Calculated properties

PtS4Sn (P2/m)
functional: PBE+D3(BJ)
computed band gap: 0.65 eV

CuO2Zn (P4/mmm)
functional: PBEsol
volume: 9.4 Å³ per atom

Ta2O5 (Cm), +1.5% shear strain between [010] and [001]
functional: PBEsol
hole mass (harmonic mean over directions): 2.284 m_e
energy relative to the unstrained cell: 0.562 meV/atom
shear stress: 0.935 GPa

Pb2SeTe (C2/m)
functional: PBEsol
lattice constant a: 14.73 Å
lattice constant b: 4.435 Å
lattice constant c: 7.661 Å
density: 8.366 g/cm³
mean distance to the nearest neighbour: 3.103 Å
β of the conventional cell: 99.87 °

S2Se2VW (P3m1)
functional: PBE+D3(BJ)
net moment: 0.13 μB per atom

B2 MnNi (Pm-3m), ε_biax = -2% in the (001) plane
functional: PBE
density: 7.574 g/cm³
mean distance to the nearest neighbour: 2.531 Å
shortest distance from Mn to its first shell of neighbours: 2.531 Å
longest distance from Mn to its first shell of neighbours: 2.531 Å
strain normal to the (001) plane: 4.130 %

AlIn2O6Sc (Cm), [100] axis strained uniaxially by -2%
functional: PBE
remark: doubtful
hole mass (harmonic mean over directions): 2.748 m_e

AsHV (P3m1), fixed VAsF cell
functional: PBE+D3(BJ)
density of states within about 0.2 eV of the Fermi level: 0.454 states/eV per atom

FeO (Fm-3m), started as I4/mmm
functional: PBE
density of states within about 0.2 eV of the Fermi level: 0.680 states/eV per atom
spin polarisation near the Fermi level: -99.39 %
largest spin moment on one atom: 3.618 μB
energy relative to the rocksalt structure: 0.05 meV/atom
lab value: ordered moment = 4.03 μB (for Fe, for the composition Fe₀.₉₉O, at 8 K, by neutron diffraction, on a powder)

wurtzite cadmium sulphide (P6_3mc), at a pressure of 1 GPa
functional: PBEsol
lowest optical phonon at the zone centre (negative if imaginary): 41.58 cm⁻¹

alpha-titanium
functional: SevenNet-0 (machine-learned potential)
volume: 17.4 Å³ per atom
lab value: volume = 17.66 Å³/atom (diffraction)

Ca3In (Fm-3m)
functional: PBE
computed band gap: 0.00 eV

BaHfS3 (barium hafnium sulfide) (I4/mcm)
functional: PBEsol
transverse speed of sound in a polycrystal: 2.548 km/s
elastic Debye temperature: 294.2 K

LaScSb (I4/mmm)
functional: PBEsol
lattice constant a: 4.482 Å
lattice constant c: 16.51 Å
density: 6.120 g/cm³
mean distance to the nearest neighbour: 3.111 Å

TiSnS3Se (P3m1)
functional: PET-OMat-S+D3(BJ) (machine-learned potential)
elastic constant C44: 12.22 GPa

CoMnNi6 (P4/mmm), ε_biax = -1.6% in the (001) plane
functional: optB88-vdW
remark: doubtful: it includes the strain energy of another functional's geometry
energy relative to the unstrained cell: 13.13 meV/atom

Pt2Mo-type VNi2 (Immm), +2% uniaxial strain along [100], other dimensions held
functional: PBEsol
lowest optical phonon at the zone centre (negative if imaginary): 185.8 cm⁻¹

rocksalt cesium bromide (Fm-3m)
functional: GW (G0W0@PBE)
computed smallest direct gap: 6.900 eV
lab value: CsBr (Pm-3m): band gap = 7.3 eV

AsCa3Sb (Pm-3m), [110] axis strained uniaxially by +2.4%
functional: PBEsol
volume: 32.3 Å³ per atom

Co3O8PV (C2/m)
functional: PBE+U
net moment: 0.00 μB per atom

hexagonal cadmium telluride
functional: r2SCAN+SOC
volume: 35.3 Å³ per atom
lab value: CdTe (F-43m): volume = 34.01 Å³/atom (diffraction)

Pd (palladium) (Fm-3m)
functional: GFN1-xTB (tight binding)
volume: 15.8 Å³ per atom
lab value: volume = 14.71 Å³/atom (diffraction)

CrCuO5S (C2/m)
functional: r2SCAN
net moment: 0.38 μB per atom

monoclinic zirconium dioxide (P2_1/c), at a pressure of 8 GPa
functional: PBEsol
lattice constant a: 5.013 Å
lattice constant b: 5.215 Å
lattice constant c: 5.114 Å
density: 6.182 g/cm³
mean distance to the nearest neighbour: 2.054 Å
shortest distance from O to its first shell of neighbours: 2.025 Å
lab value: ZrO2 (P21/c): a = 5.147, b = 5.205, c = 5.319 Å (powder XRD, on the paper's own axes); ZrO2 (monoclinic, P21/c) at ambient pressure: density = 5.82 g/cm³